Simulation summary

[GGA-PBEsol] Ti₆Y₂N [P3̄m1]: incompressibility = 83 GPa
[HSE] WRu6Si5 [Cmmm]: average volume per atom = 12.8 Å^3/atom
[GGA-PBEsol] Ca₃SiO [Imma], -3% biaxial strain in the (010) plane: theoretical energy band gap = 0.00 eV; vs experimental value: unstrained Ca3SiO (Imma): band gap 0.87 eV (powder, diffuse reflectance)
[GGA-PBEsol] Co₄ZnAl₃ [P4/mmm]: single-crystal elastic constant C33 = 305.4 GPa, single-crystal elastic constant C44 = 150.7 GPa, νH = 0.240, polycrystalline longitudinal sound velocity = 7.083 km/s, aggregate shear-wave velocity VS = 4.140 km/s, Debye temperature derived from elastic moduli = 610.1 K